Computed values

A15 Nb$_{3}$Ir by DFT-HSE06 => computed band gap 0.00 eV; vs observed: band gap 0 eV (a metal, no gap)
Nb2Ru (P-3m1), at 8 GPa by DFT-PBEsol => lowest optical phonon at the zone centre (negative if imaginary) 174.3 cm⁻¹
Ag1 B1 Hg2 S4 (I$\bar{4}$), at the lattice parameters of AgHg$_{2}$BSe$_{4}$ by DFT-r2SCAN (remark: without LO-TO splitting) => highest zone-center phonon frequency 494 cm-1
Au1 Si1 Y1 (P6$_{3}$mc) by DFT-PBEsol => density of states within about 0.2 eV of the Fermi level 0.441 states/eV per atom, Drude plasma energy (mean over directions) 2.746 eV, Drude plasma energy (in the basal plane) 2.875 eV, Drude plasma energy (along c) 2.469 eV, resistivity times mean free path, ρλ (mean over directions) 30.15 10⁻¹⁶ Ω m², resistivity times mean free path, ρλ (in the basal plane) 35.93 10⁻¹⁶ Ω m²
Cs2BaMgI2Br4 (I4/mmm) by SG4 => hole mass (harmonic mean over directions) 1.421 m_e
ordered Cd$_{0.25}$Zn$_{0.75}$Se$_{0.25}$Te$_{0.75}$ (Amm2) by r2SCAN+SOC => formation energy -0.61 eV/atom
Al2 Mo1 Ni1 (Fm$\bar{3}$m), ε$_{biax}$ = +1% in the (001) plane by DFT-r2SCAN => lowest optical phonon at the zone centre (negative if imaginary) 183.3 cm⁻¹
In5AlAs2Sb4 (P3m1), +2% biaxial strain in the (0001) plane, other dimensions held by r2SCAN+SOC => energy relative to the unstrained cell 8.744 meV/atom, mean in-plane stress, positive in tension 2.100 GPa
Ca2 I6 Mn1 (P$\bar{3}$1m) by DFT (LDA) (remark: doubtful) => hole mass (harmonic mean over directions) 1.069 m_e
As2 Ir2 Rb1 (I4/mmm) by MS2 => density of states within about 0.2 eV of the Fermi level 0.272 states/eV per atom
Bi1 I1 Zn1 (Cmcm), +0.8% [001] uniaxial strain by rVV10 => energy relative to the unstrained cell 0.221 meV/atom, uniaxial stress, positive in tension 0.241 GPa
Hf6 Mo2 Pd3 W1 (Cmmm) by vdW-DF3-opt2 => formation energy -0.44 eV/atom
Pb6CdSe7 (I4/mmm), -0.5% biaxial strain in the (110) plane by MACE-MPA-0 (machine-learned potential) => energy relative to the unstrained cell 0.495 meV/atom, mean in-plane stress, positive in tension -0.545 GPa
Ca1 Cd1 Se2 (P4/mmm) by DFT-PBEsol => formation energy -1.23 eV/atom
Hg1 Te1 (F$\bar{4}$3m), -0.5% [110] uniaxial strain by TM => volume 34.8 Å³/atom; vs observed: unstrained Hg1 Te1 (F-43m): volume 33.70 Å³/atom (diffraction)
Co1 In4 Ir1 Sr2 (Amm2) by r2SCAN+rVV10 => volume 23.4 Å³/atom
Ca2 Ga4 Pd1 Pt1 Sn2 (Amm2) by DFT-HSE06 => volume 21.3 Å³/atom
C2 La1 N1 Sc2 (P$\bar{3}$m1) by DFT-r2SCAN => lowest optical phonon at the zone centre (negative if imaginary) 118.6 cm⁻¹
marcasite-type OsP$_{2}$ by DFT-r2SCAN => density 9.436 g/cm³, mean distance to the nearest neighbour 2.277 Å, lattice constant a 5.100 Å, lattice constant b 5.911 Å, lattice constant c 2.944 Å, mean distance from the P site to its 4 nearest neighbours 2.341 Å; vs observed: density 9.47 g/cm³ (orthorhombic), a = 5.084, b = 5.874, c = 2.904 Å (single crystal, 120 K, single-crystal X-ray diffraction, on the paper's own axes)
BaSe3 (P-421m), +3.6% uniaxial strain along [100], other dimensions held by DFT-PBEsol => energy relative to the unstrained cell 5.842 meV/atom, uniaxial stress, positive in tension 1.854 GPa
CuMoO$_{4}$-III, ε$_{biax}$ = -4.5% in the (010) plane by DFT (LDA) (remark: not the ground state) => net magnetic moment 0.00 μB/atom
Co1 Ge4 Hf2 Ti1 V4 (Amm2), pressurized to 5 GPa by DFT-r2SCAN => lattice constant a 5.095 Å, lattice constant b 5.096 Å, lattice constant c 13.91 Å, density 8.809 g/cm³, mean distance to the nearest neighbour 2.561 Å, shortest distance from Hf to its first shell of neighbours 2.608 Å
AgLaPtAu (R3m) by DFT-PBEsol => volume 21.6 Å³/atom
AgGaGeSe4 (I-4), -1.2% uniaxial strain along [100] by DFT-HSE06 => computed band gap 2.20 eV; vs observed: unstrained AgGaGeSe4 (tetragonal): band gap 2.27 eV